Simulation summary

Sr2VFeO5 (Fmm2) by PBE+U => magnetic moment 0.00 μB/atom
demicheleite-(Cl) (BiSCl) (Pnma), +3% uniaxial strain along [001] by PBE+D3(BJ) => volume 25.5 Å³/atom [lab value: unstrained BiSCl (Pnma): volume = 25.79 Å³/atom (diffraction)]
ScGaAl2N4 (Pm), +3% biaxial strain in the (010) plane by PBE => electron effective mass 0.31 m_e
Sb2Se2Te (R-3m) by PBE+D3(BJ) (remark: doubtful: the gap is so narrow that the bands may be crossed or inverted) => theoretical band gap 0.14 eV
Ga3Al5N8 (Cm) by PET-OMat-S (machine-learned potential) => formation energy -1.11 eV/atom
Pt4SSe4Te3 (Cm), +3.6% biaxial strain in the (001) plane by PBE+D3(BJ) => volume 22.5 Å³/atom
Bi2Te3, two-dimensional structure, +2.25% biaxial strain in its plane by PBE+D4 => ionization potential 5.48 eV
SnHgSeTe (Pmm2), -1% uniaxial strain along [001] by r2SCAN => volume 29.0 Å³/atom
SrMn2O4 (C2/c), +0.5% uniaxial strain along [100] by PBE (remark: doubtful) => hole mass (harmonic mean over directions) 2.324 m_e
RbKVSb (Pbcm) by PBE => formation energy 0.13 eV/atom
TaGe2 (I4/mmm), +2% uniaxial strain along [100] by PET-OMat-S (machine-learned potential) => volume 16.6 Å³/atom [lab value: unstrained TaGe2 (P6222): volume = 15.79 Å³/atom (diffraction)]
YGa2InN4 (P2/m) by PET-MAD-S 1.6 (machine-learned potential) => volume 11.4 Å³/atom